Calculated properties

- cubic Laves phase LuAl2 [Fd-3m]: DFT (PBEsol) VRH Poisson's ratio 0.199, polycrystalline longitudinal sound velocity 5.157 km/s, isotropic aggregate V<sub>S</sub> 3.160 km/s, Debye temperature from elastic wave velocities 390.3 K; vs experimental value: Debye temperature 384 K (MgCu2 type, calorimetric, specific heat)
- W<sub>3</sub>Nb<sub>3</sub>PtAg [Pmmm, no. 47]: PET-MAD-S 1.6 (machine-learned potential) ΔE<sub>f</sub> 0.08 eV per atom
- Au<sub>2</sub>ZnSiS<sub>4</sub> [I-42m, no. 121], at 2 GPa: DFT (r2SCAN) V/N 20.0 A^3/atom
- Rb<sub>2</sub>TeCl<sub>3</sub>Br<sub>3</sub> [R3m, no. 160], +1.5% uniaxial strain along [11-20]: MACE-MPA-0 (machine-learned potential) E(ε) − E(0) 0.192 meV/atom, applied uniaxial stress (σ > 0 for tension) 0.136 GPa
- Ge3Sn3N8 [Pm]: optB88-vdW V/N 14.7 A^3/atom
- diamond cubic elemental silicon [Fd-3m, no. 227]: GW (G₀W₀@LDA) calculated energy gap 1.23 eV; vs experimental value: band gap 1.1 eV (crystalline)
- CdSnGe<sub>2</sub>O<sub>7</sub> [C2, no. 5]: r2SCAN+rVV10 average electron effective mass 0.27 m_e
- ordered InAs<sub>0.5</sub>Sb<sub>0.5</sub> [P-4m2, no. 115]: RPBE+D3 calculated energy gap 0.00 eV; vs experimental value: InAs0.5Sb0.5 (alloy, zinc blende, F-43m): band gap 0.11 eV (film, 5 K, magneto-infrared transmission)